Calculated properties

Compound  Symmetry  System  Method  Cell volume per atom [Å³/atom]  measured
LuBi2O4I  P4/mmm  -  HSE06  18  volume = 17.89 Å³/atom (diffraction)
Li2HfV2O5  C2/m  -  r²SCAN  10  -
Dy2Ga7Ge5  P1  -  r²SCAN  22  -
V6GaSi  Pm-3  -  r²SCAN  13  -
SnSbSe3  R3m  -  r²SCAN+rVV10  26  -
BaMnO2  P2_1/c  -  r²SCAN+U  17  -
Cs2Cd3Nb2S9  P1  -  r²SCAN  32  -
Dy4MgSb5  I4/m  -  r²SCAN  29  -
MnCrTe2I  Pnma  -  r²SCAN+rVV10  27  -
Ca(HSO4)2·H2O  P2/c  -  r²SCAN+rVV10  11  -
Mg2Ti2NbN5  Pnma  -  r²SCAN  10  -
La3Mn2Sb3O14  R-3m  -  r²SCAN+U  13  -
Ca3Ag2  R-3  -  r²SCAN  29  -
Mn2PtGe  P4/mmm  -  r²SCAN  15  -
Ga2VO4(PO4)  C2  -  r²SCAN+U  15  -
Zr2Mn3Fe  P6_3/mmc  -  r²SCAN  16  -
NiCl3  Fdd2  -  PBE  23  -
Sr3H2Br4  P2_1/m  spin-paired calculation  PBE  27  -
YCuSe2  P21/c  -  HSEsol  20  -
GdYSe2S  Cmcm  -  r²SCAN+rVV10  25  -
AgPbF6  P-1  -  PBE  18  -
Th6PdGe2  I4/mcm  -  r²SCAN  27  -
Be5Ga4B6S20  I-4  -  HSEsol  16  -
YPt5P  P4/mmm  -  r²SCAN  16  -